Compound & Space group & Case & Method & Remark & Result & measured \\
\hline
rock-salt LaAs & Fm-3m & - & DFT (PBEsol) & - & volume per atom 28.6 Å³ per atom & volume 28.72 Å³/atom (diffraction) \\
tetragonal TaPV$_2$O$_{10}$ & No. 75 & - & SevenNet-l3i5 (machine-learned potential) & - & volume per atom 13.0 Å³ per atom & - \\
orthorhombic Fe$_3$Rh$_4$In & No. 47 & - & r2SCAN meta-GGA & doubtful: it includes the strain energy of another functional's geometry & enthalpy of formation -0.26 eV/atom & - \\
hexagonal MoPb$_2$ & No. 181 & - & DFT (PBEsol) & - & calculated energy band gap 0.00 eV & - \\
cubic V$_4$Al$_{13}$Ge$_4$ & No. 216 & - & DFT (PBE) & - & net spin moment 0.00 μ_B/atom & - \\
rhombohedral IGZO & No. 160 & -1.2% strain applied along the [0001] axis & DFT (PBEsol) & - & unit cell dimension a 3.331 Å; unit-cell parameter c 25.49 Å; ρ 6.385 g/cm^3; mean nearest-neighbour distance 1.980 Å; min. Zn–1NN distance 1.963 Å; distance from Zn to its farthest first-shell neighbor 1.995 Å & InGaZnO4 (R-3m): density 6.1 g/cm³ (single crystal, epitaxial film, X-ray reflectivity) \\
orthorhombic TiMnSi$_2$ & No. 31 & - & DFT-LDA & doubtful: it includes the strain energy of another functional's geometry & enthalpy of formation -0.58 eV/atom & - \\
trigonal Zn$_2$PCl & No. 156 & -3.6% (0001) biaxial strain & HSEsol & - & calculated energy band gap 0.00 eV & - \\
GeSi3 & P-4m2 & - & vdW-DF-cx & - & Debye temperature from elastic constants 512.1 K & - \\
Cu3Ag3Sn2 & Pmm2 & - & PET-OMAD-S (machine-learned potential) & - & volume per atom 16.1 Å³ per atom & - \\
BiSbTe3 & - & sheet, -0.5% biaxial strain in its plane & DFT (PBEsol) & - & mean nearest-neighbour distance 3.009 Å; vertical height h between the lowest and highest atoms 7.478 Å; min. Bi–1NN distance 3.052 Å; distance from Bi to its farthest first-shell neighbor 3.197 Å & - \\
orthorhombic Cd$_4$SSe$_2$Te & No. 25 & -1% strain applied along the [010] axis & Stillinger-Weber (force field) & - & strain energy 0.623 meV/atom; σ$_{uniaxial}$ (tensile > 0) -0.712 GPa & - \\